First-principles data

## rubidium sodium hafnium sulfide (RbNaHfS3) in #15
r2SCAN+rVV10 results
volume per atom: 26.5 Å³/atom

## LiAgMn2Br6 in R3
r2SCAN+U+rVV10 results
volume per atom: 25.0 Å³/atom

## Ba2Pd2Au15 in R-3m
r2SCAN results
volume per atom: 20.1 Å³/atom

## cubic ye'elimite (Ca4Al6O12(SO4)) in I-43m
r2SCAN results
volume per atom: 15.0 Å³/atom
observed: Ca4Al6O12(SO4) (I23): volume 14.37 Å³/atom (diffraction)

## CoS (cobalt monosulfide) in #83
r2SCAN results
volume per atom: 22.6 Å³/atom
observed: CoS (P63/mmc): volume 12.66 Å³/atom (diffraction)

## barium cerium silver selenide (Ba2CeAg2Se5) in #12
r2SCAN+rVV10 results
volume per atom: 28.1 Å³/atom

## intermetallic W2Cu3Ga8 in #220
r2SCAN results
volume per atom: 16.3 Å³/atom

## calcium lanthanum manganese oxide (CaLa7Mn8O24) in #221
r2SCAN+U results
volume per atom: 11.8 Å³/atom

## rubidium iridium lead hydride (RbIrPbH6) in #156
r2SCAN results
volume per atom: 14.3 Å³/atom

## AuNaO14S4 in #14
r2SCAN results
volume per atom: 14.8 Å³/atom
observed: volume 14.28 Å³/atom (153 K, diffraction)

## TlAgMg2S4 in I-42m
r2SCAN results
volume per atom: 24.1 Å³/atom

## C6H7N3OS in #2
r2SCAN+rVV10 results
volume per atom: 9.3 Å³/atom
observed: volume 9.78 Å³/atom (123 K, diffraction)

## sodium titanium chloride (Na5TiCl8) in #65
r2SCAN+U+rVV10 results
volume per atom: 24.0 Å³/atom

## intermetallic Ca4YZn5 in #123
r2SCAN results
volume per atom: 24.0 Å³/atom

## CSbY3 in #65
r2SCAN results
volume per atom: 23.7 Å³/atom

## BGaMgO4 in #63
r2SCAN results
volume per atom: 9.0 Å³/atom

## PbO2 (lead(IV) oxide) in #141
r2SCAN results
volume per atom: 16.0 Å³/atom
observed: PbO2 (P42/mnm): volume 13.88 Å³/atom (diffraction)

## tantalum vanadium platinum nitride (TaV2PtN) in #123
r2SCAN results
volume per atom: 13.2 Å³/atom

## BaPdSnSb in Cmcm
r2SCAN+rVV10 results
volume per atom: 27.7 Å³/atom

## intermetallic CaZn2 in #227
r2SCAN results
volume per atom: 19.6 Å³/atom

## Rb2CN2 (rubidium cyanamide) in #12
r2SCAN results
volume per atom: 20.6 Å³/atom

## intermetallic YAu2Zn6 in #123
r2SCAN results
volume per atom: 17.0 Å³/atom

## rhodium iridium zinc boride (RhIr3ZnB3) in #47
r2SCAN results
volume per atom: 11.4 Å³/atom

## intermetallic BaSr2LaPd in #123
r2SCAN results
volume per atom: 44.6 Å³/atom